| Compound | Symmetry | Case | Theory | Remark | Mean atomic volume [A^3/atom] | experimental value |
|---|---|---|---|---|---|---|
| layered perovskite Ta2SrK2O7 | - | - | SevenNet-0 (machine-learned potential) | - | 15 | volume 14.42 Å³/atom (diffraction) |
| UCo2Ge2 | I4/mmm | - | HSE06 | doubtful | 16 | volume 15.81 Å³/atom (diffraction) |
| Ga4B3As7 | R3m, rhombohedral | -1% biaxial strain in the (0001) plane | HSE06 | - | 18 | - |
| antiperovskite InSc3N | Pm-3m, cubic | +2.4% biaxial strain in the (111) plane | PET-OMAD-S (machine-learned potential) | - | 18 | unstrained InSc3N (Pm-3m): volume 17.60 Å³/atom (diffraction) |
| Rb2HCl | P4/mmm | - | PET-OMAD-S (machine-learned potential) | - | 32 | - |
| Al3In3PSb5 | Pmm2, orthorhombic | - | PET-MAD-S 1.6 (machine-learned potential) | doubtful: it relaxed to a cell whose proportions differ from the given one's by over 8% | 25 | - |
| Ni3Co4Ag | P3m1, trigonal | -0.75% biaxial strain in the (0001) plane | PBEsol | - | 11 | - |
| CuCsF6 | R-3, rhombohedral | +1% biaxial strain in the (10-10) plane | PET-OMAD-S (machine-learned potential) | - | 17 | - |